Calculated properties

When Ti3Cu4 (I4/mmm) (-2.4% strain applied along the [001] axis) is calculated with r2SCAN, the net spin moment is 0.06 μB per atom.
We ran PBEsol on TiCuAgF8 (P3m1) (at p = 8 GPa) and found that its spin polarization around the Fermi energy is -11.02 %.
When Zr2TiSn2Se10 (P3m1) (-2.4% strain applied along the [1-100] axis) is calculated with PET-MAD-S 1.6+D3(BJ) (machine-learned potential), the total energy per atom referenced to zero strain is 4.677 meV/atom and the uniaxial stress (tension positive) is -2.524 GPa.
We ran LDA on InAlBSb3 (Cc) and found that its longitudinal wave speed cL in a polycrystal is 4.467 km s⁻¹, its vt (polycrystal) is 2.556 km s⁻¹ and its ΘD (elastic) is 286.2 K.
We ran PET-MAD-S 1.6 (machine-learned potential) on Ti5Al (P-62m) and found that its V/N is 17.0 A^3/atom.
When C5H10N2S2 (C2/c) is calculated with rVV10, the heat of formation is -0.09 eV per atom.
We ran GLLB-SC on PtHgF6 (R-3) (+1.6% uniaxial deformation along [0001], cell otherwise fixed) and found that its calculated smallest direct gap is 3.201 eV.
When Zr6PdSe2 (P-62m) is calculated with PBEsol, the DOS within ~0.2 eV of EF is 0.577 states/eV per atom, the shear modulus (VRH average) is 60.73 GPa, the isotropic Young's modulus in the Voigt–Reuss–Hill (VRH) scheme is 157.9 GPa, the elastic tensor component C11 is 211.2 GPa, the elastic tensor component C12 is 89.57 GPa and the elastic tensor component C13 is 97.15 GPa.
We ran PBEsol on Al2GeS (I-42d) (at 4 GPa) and found that its electron effective mass is 0.28 m_0.
We ran MACE-MPA-0 (machine-learned potential) on SrCa4Mg (P4/mmm) and found that its V/N is 40.6 A^3/atom.
We ran PET-OMAD-S (machine-learned potential) on Hf3NbCN2 (Imm2) (+0.5% strain applied along the [001] axis) and found that its total energy per atom referenced to zero strain is 0.380 meV/atom and its uniaxial stress (tension positive) is 1.809 GPa.
We ran HSE06@PBE on BaCaZr2O6 (Amm2) and found that its calculated band gap Eg is 5.28 eV.
We ran rSCAN on rhombohedral Se (R-3) (at 1.5 GPa) (remark: doubtful) and found that its directionally averaged hole effective mass (harmonic mean) is 1.555 m_0. Measurements on Se (trigonal, P3121) at ambient pressure find a hole mass of 1.4 m_e (density-of-states).
When SrCd2Pt (Cmcm) is calculated with HSE06, the calculated band gap Eg is 0.00 eV.
We ran SevenNet-0 (machine-learned potential) on Ge4S2SeTe (P4/mmm) and found that its V/N is 22.9 A^3/atom.
We ran PBEsol on Ti3O (R32) (on the lattice of Zr3O) and found that its mean nearest-neighbour (NN) spacing is 2.192 Å and its average distance from the Ti site to its 2 nearest neighbors is 2.196 Å.
We ran rVV10 on 1T-Sc2CCl2 (P-3m1) and found that its density ρ is 3.139 g/cm3, its mean nearest-neighbour (NN) spacing is 2.449 Å, its lattice parameter along the a axis is 3.452 Å, its c-axis length is 8.858 Å and its average distance from the Sc site to its 6 nearest neighbors is 2.475 Å. As measured, it has a = 3.4, c = 8.858 Å.
We ran PBEsol on HfZrV6Ge4 (Amm2) (under biaxial strain of -1.2% in the (001) plane) and found that its calculated band gap Eg is 0.00 eV.
When CrAl (Fd-3m) is calculated with PBEsol, the shear modulus (VRH average) is 61.85 GPa, the isotropic Young's modulus in the Voigt–Reuss–Hill (VRH) scheme is 162.0 GPa, the largest atomic spin magnetic moment is 1.314 μB, the νH is 0.309 and the longitudinal wave speed cL in a polycrystal is 6.575 km s⁻¹.
We ran MN15-L on Ta3W (Immm) and found that its calculated band gap Eg is 0.00 eV.
We ran PBEsol on La4CoAg2 (C2/m) and found that its ΘD (elastic) is 147.8 K.
We ran SevenNet-l3i5 (machine-learned potential) on Ni5Ag4 (I4/m) and found that its heat of formation is 0.26 eV per atom.
We ran HSE06 on Ba3La6CoNi2 (P-31m) and found that its DOS within ~0.4 eV of EF is 0.997 states/eV per atom.
We ran MACE-MPA-0 (machine-learned potential) on MnFeCoNi (Pmmm) (at p = 3 GPa) and found that its V/N is 11.3 A^3/atom.
We ran PBEsol on Fe3Sn2 (R-3m) (under biaxial strain of -1.5% in the (0001) plane) and found that its net spin moment is 1.18 μB per atom. As measured, Fe3Sn2 (R-3m) has a net moment of 1.26 μB/atom (roughly, at 5 K, by magnetometry, on a single crystal).
We ran HISS on LuFeSi (P4/nmm) and found that its V/N is 16.5 A^3/atom.
When GaSeCl (Pmmn) is calculated with MS1, the strong optical absorption onset E_onset at 10 μm⁻¹ is 2.640 eV, the power reflection coefficient at 589 nm is 24.51 %, the refractive index at a wavelength of 589 nm is 2.959, the extinction coefficient k at 589 nm is 0.068, the refractive index at a wavelength of 193 nm is 2.211 and the extinction coefficient k at 193 nm is 1.467.
When AgInGa5 (P4/mmm) (under biaxial strain of +2.4% in the (110) plane) is calculated with r2SCAN, the V/N is 20.0 A^3/atom.
We ran HSE06 on TiTaCu5Pt (Pmm2) (under biaxial strain of -2.4% in the (001) plane) and found that its calculated band gap Eg is 0.00 eV.
When monoclinic Ba2BiTaO6 (-0.75% strain applied along the [001] axis) is calculated with CAM-B3LYP, the strong optical absorption onset E_onset at 10 μm⁻¹ is 6.849 eV, the power reflection coefficient at 589 nm is 10.78 %, the refractive index at a wavelength of 589 nm is 1.978, the extinction coefficient k at 589 nm is 0.000, the refractive index at a wavelength of 193 nm is 2.407 and the extinction coefficient k at 193 nm is 0.002.
We ran PET-MAD-S 1.6 (machine-learned potential) on YIn2AlP4 (I4/mmm) and found that its heat of formation is -0.52 eV per atom.
When Rh8CuNi (P4/mmm) (at p = 16 GPa) is calculated with r²SCAN+rVV10, the DOS within ~0.2 eV of EF is 1.195 states/eV per atom.